| Formula | Symmetry | experimental value | Theory | Result |
|---|---|---|---|---|
| rock-salt CaSe | Fm-3m | bulk modulus = 49 GPa (rock-salt) | r²SCAN+D3 | bulk modulus 54 GPa |
| alpha-BeBr$_{2}$ | - | volume = 26.77 Å³/atom (diffraction) | LAK | volume per atom 26.9 Å³ per atom |
| grossular (Al$_{2}$Ca$_{3}$Si$_{3}$O$_{12}$) | - | a = 11.851 Å (grossular, synthetic end member) | HSEsol | lattice parameter a 11.764 Å |
| Ag$_{5}$IO$_{6}$ | R$\bar{3}$c | - | rVV10 | E$_{form}$ -0.28 eV/atom |